[GGA-PBEsol] Ta5ZrC3Si3 [Cm, #8]: theoretical density = 11.03 g/cm3, mean NN distance = 2.264 Å, lattice parameter along the a axis = 19.87 Å, lattice parameter b = 3.135 Å, c = 5.544 Å, lattice parameter β (conventional cell) = 103.3 °
[r²SCAN] rock-salt cesium fluoride: G_VRH = 10.50 GPa, VRH Young's modulus = 27.74 GPa, C11 = 51.77 GPa, C12 = 12.87 GPa, ν (Hill average) = 0.321 [experimental value: shear modulus 9.61 GPa (NaCl structure, polycrystal, 298 K, Voigt-Reuss-Hill average of single-crystal constants, from single-crystal elastic constants), Young's modulus 25.41 GPa (NaCl structure, polycrystal, 298 K, Voigt-Reuss-Hill average of single-crystal constants, from single-crystal elastic constants), C11 44.06 GPa (NaCl structure, single crystal, 298 K, adiabatic, ultrasonic), C12 13.8 GPa (NaCl structure, single crystal, 298 K, adiabatic, ultrasonic), Poisson's ratio 0.318 (Voigt-Reuss-Hill average of Haussühl's measured elastic constants)]
[GGA-PBE] HfTi3O8 [P2], +2.25% biaxial strain in the (001) plane, other dimensions held: computed direct band gap = 2.546 eV
[GGA-PBE] LuVHg [Fmm2], -3% biaxial strain in the (010) plane, other dimensions held: maximum local spin moment = 2.492 μB
[GGA-PBEsol] cubic CsPbBr3 [Pm-3m], +2.25% shear strain between [001] and [110]: reciprocal of the direction-averaged inverse hole effective mass = 0.137 m0, elastic strain energy = 0.254 meV/atom, shear stress σ_s = 0.089 GPa [experimental value: unstrained CsPbBr3 (Pnma): hole mass 0.24 m_e (single crystal, angle-resolved photoelectron spectroscopy)]
[GGA-PBEsol] Cr4AlSnC2 [P-6m2, #187], -1.2% biaxial strain in the (0001) plane: lattice parameter along the a axis = 2.886 Å, c = 12.68 Å, theoretical density = 6.857 g/cm3, mean NN distance = 2.145 Å, shortest C–neighbor distance in the first coordination shell = 1.951 Å, longest C bond length in the first coordination shell = 1.959 Å
[LDA] Ga2TeSe [R3m, #160], -2.25% biaxial strain in the (0001) plane: mean atomic volume = 25.4 A^3/atom
[SevenNet-l3i5 (machine-learned potential)] CrMnSe2 [P4/mmm, #123]: bulk modulus K = 42 GPa
[MACE-MPA-0 (machine-learned potential)] GeSi13 [R3m, #160]: ΔE_f = 0.00 eV atom⁻¹
[r2SCAN+rVV10] B11 ZrAg: N(E) within ~0.2 eV of E_F = 0.540 states/eV per atom, average Fermi velocity = 5.032 10⁵ m/s
[GGA-PBE] RuIr [P4/mmm], +2.25% shear strain between [001] and [110]: N(E) within ~0.2 eV of E_F = 0.941 states/eV per atom, average Fermi velocity = 6.655 10⁵ m/s, elastic strain energy = 6.088 meV/atom, shear stress σ_s = 6.106 GPa
[PBE+D3(BJ)] W3MoS4Se4 [Cm, #8], +0.8% biaxial strain in the (100) plane: longest S bond length in the first coordination shell = 2.413 Å, ε_zz (z normal to the (100) plane) = -0.288 %